Simulation summary

At the r²SCAN level, InAgO (space group P4222) shows a mass per unit volume of 6.485 g/cc, an average nearest-neighbor distance of 2.127 Å, a lattice constant a of 7.077 Å, a lattice constant c of 4.882 Å and an average nearest-neighbor distance at the 2-coordinate Ag site of 2.063 Å.

At the GGA-PBE level, NbRuNiSi2 (space group I-4m2) shows a mass per unit volume of 7.308 g/cc, an average nearest-neighbor distance of 2.426 Å, a lattice constant a of 3.723 Å, a lattice constant c of 10.13 Å and an average nearest-neighbor distance at the 16-coordinate Nb site of 3.009 Å.

According to GGA-PBE, WCd2GeO6 (space group R3, rhombohedral) has a mass per unit volume of 7.174 g/cc, an average nearest-neighbor distance of 2.032 Å, a lattice constant a of 5.611 Å, a lattice constant c of 14.70 Å and an average nearest-neighbor distance at the 6-coordinate W site of 1.968 Å.

At the r2SCAN+rVV10 level, CuCdZnO3 (space group P4mm, tetragonal) shows a mass per unit volume of 6.408 g/cc, an average nearest-neighbor distance of 2.029 Å, a lattice constant a of 3.927 Å, a lattice constant c of 9.723 Å and an average nearest-neighbor distance at the 4-coordinate Cu site of 1.984 Å.

At the r²SCAN level, Sn3AuZr5 (space group P63/mcm, hexagonal) shows a mass per unit volume of 8.524 g/cc, an average nearest-neighbor distance of 2.912 Å, a lattice constant a of 8.746 Å, a lattice constant c of 5.935 Å and an average nearest-neighbor distance at the 8-coordinate Au site of 2.870 Å.

According to GGA-PBE, NbTiO4 (space group I-4m2, tetragonal) has a mass per unit volume of 4.508 g/cc, an average nearest-neighbor distance of 2.007 Å, a lattice constant a of 3.928 Å, a lattice constant c of 9.776 Å and a closest interatomic contact involving niobium of 2.006 Å.

As measured, Na2GeO3 (Cmc21) has a density of 3.31 g/cm³ (orthorhombic) and a = 10.85, b = 6.21, c = 4.91 Å (diffraction, on the paper's own axes). At the GGA-PBEsol level, Na2GeO3 (space group Cmc21, orthorhombic) shows a mass per unit volume of 3.314 g/cc, an average nearest-neighbor distance of 1.931 Å, a lattice constant a of 10.88 Å, a cell length b of 6.251 Å, a lattice constant c of 4.911 Å and an average nearest-neighbor distance at the 4-coordinate Ge site of 1.776 Å.

According to GGA-PBEsol, Ga3PAs2 (space group Cm, monoclinic) has a mass per unit volume of 4.958 g/cc, an average nearest-neighbor distance of 2.393 Å, a lattice constant a of 6.838 Å, a cell length b of 11.85 Å, a lattice constant c of 6.840 Å and a β (conventional cell) of 109.4 degrees.